{"compound": "Ni2CrSe4", "space_group": "Imma", "method": "DFT-r2SCAN", "bulk modulus [GPa]": 73}
{"compound": "Ti4BN3", "space_group": "Cmcm", "method": "DFT-r2SCAN", "bulk modulus [GPa]": 267}
{"compound": "Zr2MoIn", "space_group": "Fm-3m", "method": "DFT-r2SCAN", "bulk modulus [GPa]": 134}
{"compound": "Ca2Ga2SiO6(OH)2", "space_group": "I-42m", "method": "DFT-r2SCAN", "bulk modulus [GPa]": 96}
{"compound": "Sc2Zr3N4", "space_group": "C2/m", "method": "DFT-r2SCAN", "bulk modulus [GPa]": 194}
{"compound": "CaTe (calcium telluride)", "space_group": "F-43m", "method": "r2SCAN+rVV10", "bulk modulus [GPa]": 28, "observed": "CaTe (Fm-3m): bulk modulus 41.8 GPa (high-pressure X-ray diffraction)"}
{"compound": "Li5Ba3Cu2", "space_group": "P4/mbm", "method": "DFT-r2SCAN", "bulk modulus [GPa]": 14}
{"compound": "Pb3SnO8", "space_group": "Immm", "method": "DFT-r2SCAN", "bulk modulus [GPa]": 153}
{"compound": "SrAg4Si2", "space_group": "Cmmm", "method": "DFT-r2SCAN", "bulk modulus [GPa]": 82}
{"compound": "Ta3Ru4Cu", "space_group": "Im-3m", "method": "DFT-r2SCAN", "bulk modulus [GPa]": 266}
{"compound": "Cu2ZrSeS2", "space_group": "C2/m", "method": "DFT-r2SCAN", "bulk modulus [GPa]": 51}
{"compound": "Hf3CuN", "space_group": "Cmcm", "method": "DFT-r2SCAN", "bulk modulus [GPa]": 173}
{"compound": "SnW2O8", "space_group": "C2/c", "method": "r2SCAN+rVV10", "bulk modulus [GPa]": 119}
{"compound": "AgMgInS3", "space_group": "Cm", "method": "r2SCAN+rVV10", "bulk modulus [GPa]": 61}
{"compound": "Ca2InN", "space_group": "Cmcm", "method": "DFT-r2SCAN", "bulk modulus [GPa]": 48}
{"compound": "Ba3ZnAl4", "space_group": "P6_3mc", "method": "DFT-r2SCAN", "bulk modulus [GPa]": 34}
{"compound": "LiNbO3-type magnesium metatitanate", "space_group": "R3c", "method": "DFT-r2SCAN", "bulk modulus [GPa]": 176, "observed": "MgTiO3 (R-3): bulk modulus 161 GPa (single crystal, high-pressure single-crystal X-ray diffraction)"}
{"compound": "Ag2MgSiSe4", "space_group": "I-42m", "method": "r2SCAN+rVV10", "bulk modulus [GPa]": 57}
{"compound": "ZnInGeAs3", "space_group": "C222", "method": "DFT-r2SCAN", "bulk modulus [GPa]": 64}
{"compound": "Sc3VO6", "space_group": "R-3", "method": "r2SCAN+U", "bulk modulus [GPa]": 188}
{"compound": "CaMg4Cu2", "space_group": "P4_2/mnm", "method": "DFT-r2SCAN", "bulk modulus [GPa]": 48}
{"compound": "TlP5 (thallium pentaphosphide)", "space_group": "Pmc2_1", "method": "DFT-r2SCAN", "bulk modulus [GPa]": 24}
{"compound": "LiNb2O5", "space_group": "P1", "method": "DFT-r2SCAN", "bulk modulus [GPa]": 129}
{"compound": "Sr7SiN6", "space_group": "Pbcn", "method": "DFT-r2SCAN", "bulk modulus [GPa]": 69}
{"compound": "ScCu3", "space_group": "Pmmn", "method": "DFT-r2SCAN", "bulk modulus [GPa]": 120}
{"compound": "NaYIrO4", "space_group": "Amm2", "method": "DFT-r2SCAN", "bulk modulus [GPa]": 133}
{"compound": "VSCl", "space_group": "I-4m2", "method": "DFT-r2SCAN", "bulk modulus [GPa]": 43}
{"compound": "CaIn2Bi", "space_group": "P4mm", "method": "r2SCAN+rVV10", "bulk modulus [GPa]": 33}
{"compound": "Mn4PdS8", "space_group": "C2/m", "method": "DFT-r2SCAN", "bulk modulus [GPa]": 55}
{"compound": "In2Zr3Te6", "space_group": "C2/m", "method": "DFT-r2SCAN", "bulk modulus [GPa]": 30}
{"compound": "Ca2In2S5", "space_group": "Pnma", "method": "DFT-r2SCAN", "bulk modulus [GPa]": 55}
{"compound": "Sm5Zn", "space_group": "Cmcm", "method": "DFT-r2SCAN", "bulk modulus [GPa]": 37}